Computed values

[PET-OMAD-S (machine-learned potential)] orthorhombic NbMoN (Pmn21, orthorhombic): shear modulus (VRH average) = 111.0 GPa, Young's modulus (Voigt–Reuss–Hill average) = 291.6 GPa, Hill-averaged Poisson ratio = 0.313, longitudinal acoustic velocity (polycrystalline average) = 6.730 km/s, S-wave velocity of the polycrystalline material = 3.511 km/s, ΘD (elastic) = 504.4 K
[SevenNet-0 (machine-learned potential)] monoclinic LiPbCl3 (Pm, monoclinic): shear modulus (VRH average) = 4.77 GPa, Young's modulus (Voigt–Reuss–Hill average) = 12.60 GPa, Hill-averaged Poisson ratio = 0.320, longitudinal acoustic velocity (polycrystalline average) = 2.304 km/s, S-wave velocity of the polycrystalline material = 1.186 km/s, ΘD (elastic) = 125.4 K
[SevenNet-0 (machine-learned potential)] Sb2O2Se (I4/mmm): shear modulus (VRH average) = 24.10 GPa, Young's modulus (Voigt–Reuss–Hill average) = 65.53 GPa, C11 = 134.8 GPa, C12 = 80.28 GPa, C13 = 44.83 GPa, C33 = 107.0 GPa
[PET-OMAD-S (machine-learned potential)] xenotime-type lutetium phosphate: shear modulus (VRH average) = 68.62 GPa, Young's modulus (Voigt–Reuss–Hill average) = 172.0 GPa, C11 = 211.0 GPa, C12 = 54.56 GPa, C13 = 60.16 GPa, C33 = 284.1 GPa [measured: shear modulus = 73.3 GPa (Hill average of elastic constants measured by Brillouin scattering), Young's modulus = 192.1 GPa (Hill average of elastic constants measured by Brillouin scattering), C11 = 320 GPa (Brillouin scattering), C12 = 36 GPa (Brillouin scattering), C13 = 115 GPa (Brillouin scattering), C33 = 382 GPa (Brillouin scattering)]
[MACE-MPA-0 (machine-learned potential)] cubic BaAsO3 (Fm-3m, cubic): shear modulus (VRH average) = 63.07 GPa, Young's modulus (Voigt–Reuss–Hill average) = 164.8 GPa, Hill-averaged Poisson ratio = 0.306, longitudinal acoustic velocity (polycrystalline average) = 5.990 km/s, S-wave velocity of the polycrystalline material = 3.166 km/s, ΘD (elastic) = 440.0 K
[GFN1-xTB (tight binding)] monoclinic Ga6P3SbAs2 (Cm, monoclinic): shear modulus (VRH average) = 32.60 GPa, Young's modulus (Voigt–Reuss–Hill average) = 83.31 GPa, highest Gamma-point phonon wavenumber of the calculated cell = 320.5 cm^-1, Hill-averaged Poisson ratio = 0.278, empirical-model Hv = 4.923 GPa, longitudinal acoustic velocity (polycrystalline average) = 4.836 km/s
[PET-OMat-S (machine-learned potential)] cubic HfV4W (F-43m, cubic): shear modulus (VRH average) = 32.22 GPa, Young's modulus (Voigt–Reuss–Hill average) = 91.00 GPa, C11 = 222.7 GPa, C12 = 148.2 GPa, C44 = 29.22 GPa, Hill-averaged Poisson ratio = 0.412
[PET-OMAD-S (machine-learned potential)] cubic Cu3AsSe4 (P-43m, cubic): shear modulus (VRH average) = 18.40 GPa, Young's modulus (Voigt–Reuss–Hill average) = 50.75 GPa, C11 = 86.28 GPa, C12 = 62.15 GPa, C44 = 24.41 GPa, Hill-averaged Poisson ratio = 0.380 [measured: Cu3AsSe4 (I-42m): shear modulus = 25.2 GPa (298 K, ultrasound), Young's modulus = 70 GPa (298 K)]
[SevenNet-0 (machine-learned potential)] cubic cesium auride oxide (Pm-3m, cubic): shear modulus (VRH average) = 6.85 GPa, Young's modulus (Voigt–Reuss–Hill average) = 17.99 GPa, C11 = 28.14 GPa, C12 = 10.03 GPa, C44 = 5.67 GPa, Hill-averaged Poisson ratio = 0.313
[PBEsol] cubic Cs2SiCl6 (Fm-3m, cubic): shear modulus (VRH average) = 6.16 GPa, Young's modulus (Voigt–Reuss–Hill average) = 15.73 GPa, C11 = 18.15 GPa, C12 = 8.55 GPa, C44 = 7.28 GPa
[PET-MAD-S 1.6 (machine-learned potential)] Ga3AlBN5 (R3m): shear modulus (VRH average) = 69.13 GPa, Young's modulus (Voigt–Reuss–Hill average) = 186.9 GPa, C11 = 279.7 GPa, C12 = 223.3 GPa, C13 = 96.81 GPa, C33 = 501.4 GPa
[PBEsol] tetragonal Sr2SeH2 (I4/mmm, tetragonal): shear modulus (VRH average) = 24.17 GPa, Young's modulus (Voigt–Reuss–Hill average) = 61.31 GPa, C11 = 103.9 GPa, C12 = 12.61 GPa, C13 = 22.34 GPa
[PET-MAD-S 1.6 (machine-learned potential)] orthorhombic Sn3Ge2Si (Imm2, orthorhombic): shear modulus (VRH average) = 29.75 GPa, Young's modulus (Voigt–Reuss–Hill average) = 74.95 GPa, Hill-averaged Poisson ratio = 0.260, empirical-model Hv = 4.492 GPa, longitudinal acoustic velocity (polycrystalline average) = 4.199 km/s, S-wave velocity of the polycrystalline material = 2.392 km/s
[PET-OMat-S (machine-learned potential)] orthorhombic La2CuGa (Pmm2, orthorhombic): shear modulus (VRH average) = 19.35 GPa, Young's modulus (Voigt–Reuss–Hill average) = 50.36 GPa, Hill-averaged Poisson ratio = 0.301, longitudinal acoustic velocity (polycrystalline average) = 3.151 km/s, S-wave velocity of the polycrystalline material = 1.681 km/s, ΘD (elastic) = 191.4 K
[PET-OMAD-S (machine-learned potential)] hexagonal MgHfZn4 (P6/mmm, hexagonal): shear modulus (VRH average) = 45.11 GPa, Young's modulus (Voigt–Reuss–Hill average) = 112.9 GPa, C11 = 180.2 GPa, C12 = 47.47 GPa, C13 = 29.65 GPa, C33 = 122.2 GPa
[PBEsol] rhombohedral BeHg6Te7 (R3m, rhombohedral): shear modulus (VRH average) = 14.60 GPa, Young's modulus (Voigt–Reuss–Hill average) = 39.39 GPa, C11 = 63.59 GPa, C12 = 33.13 GPa, C13 = 30.27 GPa, C33 = 77.75 GPa
[PET-MAD-S 1.6+D3(BJ) (machine-learned potential)] monoclinic Sr2Ca4P3At3 (C2/m, monoclinic): shear modulus (VRH average) = 17.48 GPa, Young's modulus (Voigt–Reuss–Hill average) = 43.94 GPa, highest Gamma-point phonon wavenumber of the calculated cell = 271.6 cm^-1, Sr2PAt–Ca2PAt mixing energy (R-3m endmembers as reference) = 5.706 meV atom⁻¹, Hill-averaged Poisson ratio = 0.257, longitudinal acoustic velocity (polycrystalline average) = 3.430 km/s
[PBEsol] CaPbSn2Te4 (P2/m): shear modulus (VRH average) = 25.51 GPa, Young's modulus (Voigt–Reuss–Hill average) = 64.29 GPa, Hill-averaged Poisson ratio = 0.260, longitudinal acoustic velocity (polycrystalline average) = 3.491 km/s, S-wave velocity of the polycrystalline material = 1.988 km/s
[PET-OMat-S (machine-learned potential)] tetragonal Ag2InBS4 (I-4, tetragonal): shear modulus (VRH average) = 20.84 GPa, Young's modulus (Voigt–Reuss–Hill average) = 56.56 GPa, C11 = 89.00 GPa, C12 = 55.32 GPa, C13 = 56.02 GPa, C33 = 82.61 GPa
[SevenNet-0 (machine-learned potential)] cubic K2TiTeO6 (Fm-3m, cubic): shear modulus (VRH average) = 101.6 GPa, Young's modulus (Voigt–Reuss–Hill average) = 246.8 GPa, C11 = 287.5 GPa, C12 = 72.73 GPa, C44 = 97.90 GPa, Hill-averaged Poisson ratio = 0.215
[PBEsol] YVO4 (Cmcm): shear modulus (VRH average) = 34.34 GPa, Young's modulus (Voigt–Reuss–Hill average) = 88.52 GPa, E − E(I41/amd) = 94.08 meV atom⁻¹, Hill-averaged Poisson ratio = 0.289, longitudinal acoustic velocity (polycrystalline average) = 5.504 km/s [measured: YVO4 (I41/amd): Young's modulus = 133 GPa, Poisson's ratio = 0.33 (single crystal, Nd-doped)]
[PET-OMAD-S (machine-learned potential)] monoclinic InGaV2O8 (C2/m, monoclinic): shear modulus (VRH average) = 48.81 GPa, Young's modulus (Voigt–Reuss–Hill average) = 123.8 GPa, highest Gamma-point phonon wavenumber of the calculated cell = 933.1 cm^-1, InVO4–GaVO4 mixing energy (Cmcm endmembers as reference) = 0.852 meV atom⁻¹, Hill-averaged Poisson ratio = 0.268, longitudinal acoustic velocity (polycrystalline average) = 5.803 km/s
[PBEsol] monoclinic Pb3Zn2Se5 (C2/m, monoclinic): shear modulus (VRH average) = 9.71 GPa, Young's modulus (Voigt–Reuss–Hill average) = 24.81 GPa, Hill-averaged Poisson ratio = 0.277, longitudinal acoustic velocity (polycrystalline average) = 2.097 km/s, S-wave velocity of the polycrystalline material = 1.164 km/s, ΘD (elastic) = 129.4 K
[rigid-ion Morse (force field)] Mg3Zn3SnO8 (C2/m): shear modulus (VRH average) = 78.49 GPa, Young's modulus (Voigt–Reuss–Hill average) = 197.8 GPa, Hill-averaged Poisson ratio = 0.260, longitudinal acoustic velocity (polycrystalline average) = 6.642 km/s, S-wave velocity of the polycrystalline material = 3.782 km/s, ΘD (elastic) = 573.3 K